Simulation summary

PbZn4S3Te2 (I4/mmm) | HSE06 | DOS within ~0.2 eV of EF: 0.106 states/eV per atom
C8H4N2S2 (P21/c) | r2SCAN+D3(BJ) | minimum first-shell distance around H: 1.080 Å | maximum distance from H to its first-shell neighbors: 1.082 Å
Al2W2O7 (C2/m), P = 10 GPa | OFR2 | computed band-gap energy: 0.00 eV
Fe2Au5Si (Pbam) | PBEsol (remark: not the ground state; without LO-TO splitting) | ω_max(Γ): 284 cm-1
SrCu2PF8 (P-1) | PBEsol | DOS within ~0.4 eV of EF: 0.306 states/eV per atom
Rb4HClBr2 (P2/m) | r2SCAN | frequency of the lowest Γ-point optical mode (negative values denote imaginary frequencies): 35.72 cm-1
C18H14N2O2Se2 (P21/c) | r2SCAN+D3(BJ) | ΔHf: -0.08 eV per atom
POCl3 (Pmn21), at 4.5 GPa | GW (G0W0@HSE06) | computed min. direct gap: 8.304 eV | median optical transition energy E_med: 14.10 eV
Ta3CoBi (P21/m), fixed Zr3CoBi cell | HSE06 | DOS within ~0.2 eV of EF: 0.457 states/eV per atom
MoCr4Mg (F-43m) | PBEsol | Hill-averaged Poisson ratio: 0.304 | longitudinal wave velocity of the polycrystalline aggregate: 7.001 km s⁻¹ | polycrystalline shear wave velocity: 3.718 km s⁻¹ | θD from the mean sound velocity: 527.6 K
LaIrSbO6 (P312), biaxially strained by -4.5% in the (0001) plane, cell otherwise fixed | PBEsol | spectral reflectance at 589 nm: 16.59 % | optical constant n at 589 nm: 2.374 | 589 nm extinction coefficient: 0.032 | optical constant n at 193 nm: 2.384 | 193 nm extinction coefficient: 1.455
Cs2RbScF6 (Fm-3m) | CAM-B3LYP | computed min. direct gap: 11.83 eV
ScGa2AlN4 (Pmm2) | WC | average electron effective mass: 0.28 m0
MnFeCo2Ni4 (Pmm2) | LDA | DOS within ~0.2 eV of EF: 1.098 states/eV per atom | spin polarization P close to the Fermi level: -10.53 % | maximum atom-resolved spin moment: 3.044 μ_B
cubic Mn3Ga (Fm-3m), +1% (111) biaxial strain | MACE-MPA-0 (machine-learned potential) | mean atomic volume: 12.6 Å³/atom
LaAg4Al3 (R-3m) | PBEsol | computed band-gap energy: 0.00 eV
CoCuO4 (I41md), fixed IrCuO4 cell | PET-OMat-S (machine-learned potential) | compression modulus: 85 GPa
Cs2Li2RhO4 (Immm), +3% biaxial strain in the (001) plane | SCAN+rVV10 | magnetic moment: 0.11 μB per atom
ICl3 (P-1), at 1 GPa | rev-vdW-DF2 | mean atomic volume: 27.8 Å³/atom [experiment: ICl3 (P-1) at ambient pressure: volume = 30.47 Å³/atom (diffraction)]
B5P2NSb2 (R3m) | r2SCAN | mean atomic volume: 13.2 Å³/atom
TiCuFeAl (F-43m) | HSE06 | computed band-gap energy: 0.00 eV
Li2Al (Immm) | r2SCAN | ρ_calc: 1.428 g/cc | nearest-neighbor distance averaged over all atoms: 2.734 Å | lattice parameter a: 3.003 Å | b-axis lattice constant: 3.116 Å | c lattice constant: 10.16 Å | average distance from the Li site to its first coordination shell: 2.875 Å
Nb2MoWPt2Al10 (Fmm2) | WC | DOS within ~0.4 eV of EF: 0.451 states/eV per atom
Ga4AlAs3Sb2 (Imm2), at 1 GPa | HSE06 | computed band-gap energy: 1.05 eV
HfAl2F8 (C2/m), -2% biaxial strain in the (010) plane | PBEsol (remark: doubtful) | average electron effective mass: 4.26 m0
HgGeZn2Te4 (C2/m) | PET-OMAD-S (machine-learned potential) | mean atomic volume: 24.4 Å³/atom
SnMgSSe, sheet, +1.5% biaxial strain in its plane | HSE06 (remark: doubtful) | IP: 6.20 eV
CaZnO2 (Pmmn) | PBEsol+U | directionally averaged hole effective mass (harmonic mean): 0.988 m0
Sn4GeTe5 (I4/mmm), uniaxially strained by -1.5% along [001] | r2SCAN | elastic strain energy: 3.112 meV/atom | uniaxial normal stress (compression negative): -2.094 GPa
HgZn3S3Se (P3m1) | WC | mean atomic volume: 21.7 Å³/atom
MgPb2ZnTe4 (R3m) | PBEsol | mean atomic volume: 36.9 Å³/atom
SnSi7 (P-4m2) | GFN1-xTB (tight binding) (remark: without LO-TO splitting) | ω_max(Γ): 456 cm-1